Calculated properties

Crystal; Symmetry; Functional; Remark; Result; experiment
TeO2; P4_12_12; HSE06; -; calculated least direct gap 4.83 eV; smallest direct gap 3.79 eV (alpha-TeO2 (paratellurite), powder, diffuse reflectance spectroscopy)
Na2CuAs; Cmcm; HSEsol; -; "calculated least direct gap 1.33 eV; density 3.72 g/cm³; energy above competing phases -33 meV/atom"; -
CuFeO(AsO4); C2/c; r2SCAN+rVV10; -; calculated least direct gap 1.22 eV; -
TmWO4Cl; P-1; HSE06; 4f levels left out; calculated least direct gap 5.10 eV; -